Computed values

r²SCAN predicts that an interstitial N atom in quartz (SiO2) in P3221, No. 154 (charge +1, C1 symmetry, local vibrational mode: the only one, mainly a stretch of O-N) (remark: its lab check passed, but had no case like this) has an isotope shift of the harmonic wavenumber (¹⁵N in place of ¹⁴N at the defect's N) of -28.0 cm-1 and an isotope shift of the harmonic wavenumber (¹⁸O in place of ¹⁶O at an O 1.21 Å from the defect's N) of -42.5 cm-1.

LAK on r2SCAN geometries predicts that an O atom (bonded to 1 In, 1 Ga and 1 Zn; 3.99 Å from the defect) at interstitial H (charge -1; as a hydroxyl; nearest metals Ga at 2.4 Å, Ga at 2.5 Å, Zn at 2.5 Å, Zn at 3.2 Å and In at 3.4 Å) in low-density amorphous InGaZnO4 (4.75 g/cm³) (remark: such values missed their lab check; a learned potential made the glass; metals trap two of the electrons, and in HSE06 such forms are almost never as stable as charge +1; includes a lasting rearrangement of the glass; the sign means little, as η is near 1) has a quadrupole coupling C_Q of ¹⁷O of -4.20 MHz.

HSE06//r2SCAN+rVV10 predicts that the removal of one surface atom as SiF3(g) on Si(111) bearing one H per top Si atom, following adsorption of 5.2 HF per nm² (1.15 nm² cell) (remark: not checked against measurements; a rebuilt layer, which a real surface needn't reach; an upper bound) has a removal energy (at the easiest site found, with any ligands taken from the surface) of 3.28 eV.

harmonic transition-state theory on r2SCAN+rVV10//rev-vdW-DF2 predicts that C2H4* → CH2CH* + H* on Ru(0001) already carrying 9.8 × 10¹⁴ CH/cm² (1.02 nm² cell) (remark: the same calculation in rev-vdW-DF2 missed its lab check on clean surfaces' barriers) has a log10 of the forward rate constant in s⁻¹ (200 °C) of 8.3, a log10 of the forward rate constant in s⁻¹ (300 °C) of 9.1, a log10 of the forward rate constant in s⁻¹ (400 °C) of 9.7 and a log10 of the backward rate constant in s⁻¹ (300 °C, per site at unit coverages) of 5.7.

PBEsol on r2SCAN geometries gives Co solute in VN in P-6m2, No. 187 (rich limits set by the pure elements or spontaneous vacancies, ignoring other compounds) (remark: the same calculation in r2SCAN missed its lab check) an equilibrium activation energy of diffusion by V vacancies, from its most stable site (V-rich) of 6.93 eV and an equilibrium activation energy of diffusion by V vacancies, from its most stable site (N-rich) of 4.17 eV.

PBE0-D3(BJ)/SMD//B3LYP-D4 gives the aqueous cleavage of the Ge-Sn bond of GeH2(OH)-SnH3 (a cluster model of GeSn) by HF (3 further explicit waters, etchant at 1 mol/L, associative path) (remark: this method missed its lab check) a Gibbs energy of the reactant complex relative to the separated reactants (25 °C) of 11.2 kJ/mol, a Gibbs energy of the first transition state relative to the separated reactants (Ge-F forms and 4 H transfers, 25 °C) of 62.9 kJ/mol, a Gibbs energy of the first intermediate relative to the separated reactants (adduct, 25 °C) of 16.0 kJ/mol, a Gibbs energy of the second transition state relative to the separated reactants (Ge-Sn breaks and H transfer, 25 °C) of 102.1 kJ/mol, a Gibbs energy of the second intermediate relative to the separated reactants (with the bond broken and a new group on the center, 25 °C) of 96.9 kJ/mol and a Gibbs energy of the third transition state relative to the separated reactants (H transfer, 25 °C) of 112.3 kJ/mol.

B2GP-PLYP-D3(BJ)//ωB97X-D3(BJ) predicts that the gas-phase electron-impact dissociative ionization MoCl(CO)5 + e⁻ → CO⁺ + MoCl(CO)4 + 2e⁻ (remark: not checked against measurements) has a thermochemical threshold energy at 0 K of 15.20 eV.

r2SCAN-D4/SMD//B3LYP-D4 gives the aqueous HF + SiF3(OSi(OSiH3)3) reaction that gives SiF4 + Si(OH)(OSiH3)3 (undissociated molecules at 1 mol/L in pure water, no explicit solvent) (remark: checked against only a few measurements; the continuum hydrates HF too weakly) a Gibbs energy of reaction at 25 °C of -19.6 kJ/mol.

rev-vdW-DF2//r2SCAN+rVV10 predicts that HCl/Ge(100)-(2×1) with SH and H on opposite ends of each dimer and every SH on the same side of the row (coverage 0.78 per nm², intact) (remark: not checked against measurements) has an adsorption energy (negative if bound) of -0.33 eV.

r2SCAN+rVV10 predicts that a free-standing (010) film of 6 cation layers cut from polar orthorhombic (Pca21) ZrO2 (polar axis c, bare) (remark: not checked against measurements) has an effective coordination number in cation layer 1 (counted from the surface, mean of both faces) of 5.4, an effective coordination number in cation layer 2 (counted from the surface, mean of both faces) of 6.8 and an effective coordination number in cation layer 3 (counted from the surface, mean of both faces) of 6.8.

RPBE gives Ag2ScAl in Fm-3m, No. 225 a lattice constant a of 6.6787 Å. In experiments on it, a = 6.564 Å.

r2SCAN+rVV10 predicts that a Ru atom (bonded to 6 C, and to 3 W of the surface) of intact adsorbed RuCp2 on bare W(110) surface (coverage 0.88 per nm²) (remark: partly dissociated, with a bond stretched by over 18%) has a shortest bond length Ru-C of 2.13 Å, a longest bond length Ru-C of 2.35 Å, a shortest bond length Ru-W (to the surface) of 2.66 Å, a longest bond length Ru-W (to the surface) of 2.88 Å and a height above the adsorbate-free surface's top heavy atom of 2.2 Å.

r²SCAN predicts that a regular As-As bond near the Al2O3/As-terminated In0.5Ga0.5As(001) interface (1.2 Å into the In0.5Ga0.5As from interface 2, the lower As-terminated (001) face of In0.5Ga0.5As against Al2O3, total charge 0, reaction: As-As + H2O → As-OH + H-As) (remark: one path at one site in one model; an end point may not be fully relaxed; a doubtful saddle; no saddle lies above both ends; more than one step, with one saddle converged; not checked against measurements) has a reverse barrier of 0.00 eV.

ωB97M-V/SMD//B3LYP-D4 gives the aqueous oxidation of the Si-As bond of Si(OH)3-AsH2 (a cluster model of arsenic-doped silicon) by HO2⁻ (3 further explicit waters, etchant at 1 mol/L, multistep oxidation) (remark: this method missed its lab check) an electronic energy of the reactant complex relative to the separated reactants of -78.7 kJ/mol, an electronic energy of the first transition state relative to the separated reactants (Si-O forms) of -48.8 kJ/mol, an electronic energy of the intermediate relative to the separated reactants (adduct) of -71.8 kJ/mol, an electronic energy of the second transition state relative to the separated reactants (As-O forms, Si-As breaks, O-O breaks and H transfer) of -45.5 kJ/mol and an electronic energy of the product complex relative to the separated reactants of -471.8 kJ/mol.

HSE06 gives C at the O position adjacent to C at the O position in β-Ga2O3 in C2/m, No. 12 (charge -1, spin 1/2, on the O site with 3 Ga at a mean 1.87 Å and the O site with 3 Ga at a mean 1.87 Å, about C2h symmetry, nucleus: C with 1 C at 1.47 Å and 3 Ga at 1.99 Å, part of the defect and with the most spin, mean of 2 alike) a principal ¹³C hyperfine value (smallest in size) of -14.4 MHz, a principal ¹³C hyperfine value (middle in size) of -15.0 MHz, a principal ¹³C hyperfine value (largest in size) of 69.2 MHz and a core-polarization part of the isotropic ¹³C hyperfine coupling of -31.1 MHz.

r²SCAN predicts that Sn at the Y position in YAl3N4 in Cm, No. 8 (an ordered alloy) has a Bader charge of the Sn atom (defect charge +1) of 2.00 e.

RPBE on rescaled r2SCAN geometries gives a free-standing [110] NW (diameter 1.32 nm) of CoSi2 in Fm-3m, No. 225 (41 atoms per repeat, as Co14Si27, 300 K, current along the wire) (remark: not checked against measurements; functionals differ widely on its moments; its moments gain little, and may vanish with more k-points) a ballistic conductance of 10.4 G₀, a ballistic conductance per cross-sectional area of 0.575 ×10¹⁵ S/m², a ratio to the bulk's ballistic conductance per area of 0.734, a ratio to the bulk's conductivity (at the same constant relaxation time) of 0.392 and a share of the ballistic conductance in the majority spin channel of 52 %.

rev-vdW-DF2 predicts that MoOBr3 adsorbed on Mo(110) precovered with 8.9 C per nm² (1.12 nm² cell) (remark: the surface itself rearranges; an adsorbed state may be short-lived; the layer has a lower arrangement that the search missed; may include a further rebuilding of the surface) has a shortest bond from adsorbate Mo to surface Mo of 2.41 Å, a shortest bond from adsorbate Br to surface Mo of 2.68 Å, a shortest bond from adsorbate O to surface Mo of 2.07 Å, a longest Mo-Br bond length within the adsorbate of 2.79 Å and a Mo-O bond length within the adsorbate of 2.09 Å.

LAK + a wind-force scattering model gives the hop of a single Ge impurity into an adjacent Cu vacancy in Cu in Fm-3m, No. 225 (2.53 Å jump with fractional vector 0, 0.5, 0.5) (remark: the same calculation in r2SCAN missed its lab check) an electron-wind coefficient K, the wind's effective charge times the resistivity (negative if pushed along the electron flow) (current along the jump) of -360 μΩ cm.

RPBE on rescaled r2SCAN geometries gives a free-standing 1.09 nm thick (110) film of Ir in Fm-3m (8 atomic layers, with 9.5 Cl atoms/nm² adsorbed in an ordered layer on the top face, 300 K, current along [1-10]) (remark: not checked against measurements; functionals differ widely on its moments; the adsorbed atoms are so close that they probably repel and overlap) a ballistic conductance per width of 20.8 G₀/nm, a ballistic conductance per cross-sectional area of 1.46 ×10¹⁵ S/m², a ratio to the bulk's ballistic conductance per area of 0.735 and a ratio to the bulk's conductivity (at the same constant relaxation time) of 0.506.

transition-state theory on rev-vdW-DF2//r2SCAN+rVV10 gives the reaction Hf(NMe2)4 → C8H23HfN4* + H* (by C-H scission, on the surface's metal atoms; Hf(NMe2)4 = tetrakis(dimethylamido)hafnium) at a full inhibitor layer of bis(dimethylamino)dimethylsilane (bound by SiMe2(NMe2)2 → SiC4H12N* + C2H6N*; 1.1 per nm²), less one molecule per cell, on bare TiN(100) (1.78 nm² cell, gas at 10 Pa) (remark: not checked against measurements; no path to this product was searched; with estimated vibrations) a log10 of the net rate per site in s⁻¹, ignoring competing reactions (150 °C) of -15.8, a log10 of the net rate per site in s⁻¹, ignoring competing reactions (250 °C) of -10.3 and a log10 of the net rate per site in s⁻¹, ignoring competing reactions (350 °C) of -6.7.

B2GP-PLYP-D3(BJ)//ωB97X-D3(BJ) gives the gas-phase dissociation Si(CF3) → Si + CF3 (remark: not checked against measurements) a bond dissociation energy at 0 K of 2.75 eV.

rev-vdW-DF2//r2SCAN+rVV10 gives the reaction O-H* + HfCp(NMe2)3 → O-Hf(C5H5)(NMe2)2* + HNMe2 (HfCp(NMe2)3 = (cyclopentadienyl)tris(dimethylamido)hafnium) at a full inhibitor layer of hexafluoroacetylacetone (enol) (bound by Hhfac + OH* → C5HO2F6* + H2O; 2.5 per nm²), less one molecule per cell, on amorphous HfO2 with 6.7 OH/nm² (1.19 nm² cell) (remark: not checked against measurements; from a constrained structure, not a true saddle; one patch of a glass that a learned potential made; the reference layer relaxed to a lower form) a transition-state energy (relative to the separated reactants) of 0.34 eV, an activation barrier (from the adsorbed state) of 1.16 eV and a shift of the transition-state energy by the inhibitor (inhibited less uninhibited surface, each at its best site) of 1.75 eV.

r2SCAN-D4//ωB97X-D3(BJ) gives the gas-phase dissociative ionization e⁻ + SiMe(NH2)3 → SiMe(NH2)2⁺ + NH2 + 2 e⁻ (remark: not checked against measurements) a thermochemical threshold energy at 0 K of 9.98 eV.